Calculated properties

- IrSbTe [Pca2₁]: GGA-PBEsol (remark: doubtful) static dielectric constant 26.9
- SrCa2Te3 [P-3m1]: r²SCAN elastic Debye temperature 240.0 K
- CaAl₂S₄ (calcium thioaluminate) [R3̄m]: HSE06+D3(BJ) (remark: without LO-TO splitting) highest zone-center phonon frequency 611 cm⁻¹
- Sr₃AsP [Pmmn]: r²SCAN formation energy -1.27 eV per atom
- LaBiAl₂O₆ [Imm2]: GGA-PBEsol mean electronic relative permittivity 5.752, long-wavelength refractive index (mean over directions) 2.398
- XA-type Mn₂FeAl: HSE (remark: doubtful) lowest optical phonon at the zone centre (negative if imaginary) 157.9 cm⁻¹
- AuPd₂In [I4/mmm]: mBEEF density of states within about 0.2 eV of the Fermi level 0.255 states/eV per atom
- SnPb5Si2 [I-4]: PET-OMat-S (machine-learned potential) formation energy 0.35 eV per atom
- Sc2GaAlN4 [P2/m], +2% uniaxial strain along [100]: evGW@r2SCAN (remark: doubtful: the result may have an error that comes from the set-up or the analysis) calculated band gap 2.77 eV
- Al2B2AsP3 [Pm]: RPA@r2SCAN energy of mixing from AlBP2 and AlBAs2 in the Pmn21 structure -20.59 meV/atom
- Ca₂RuZn₆ [P3̄m1]: HSE density of states within about 0.2 eV of the Fermi level 0.338 states/eV per atom
- hexagonal CsVCl3 [P63/mmc]: DFT-LDA (remark: not the ground state) volume 24.0 Å³ per atom [measured: volume 27.28 Å³/atom (diffraction)]
- Hf2FeCu [Fm-3m]: r²SCAN volume 16.2 Å³ per atom
- Ti₃TaNb₂W₃Al₃ [Imm2]: LAK (remark: doubtful: it includes the strain energy of another functional's geometry) energy of mixing from TiNbWAl and TiTaWAl in the F-43m structure -0.223 meV/atom
- CuReO₄ (copper(I) perrhenate) [I4̄]: DD-r2SCANH calculated smallest direct gap 3.630 eV
- BaO4IBr [Aea2]: SOGGA mean electronic relative permittivity 3.838, long-wavelength refractive index (mean over directions) 1.959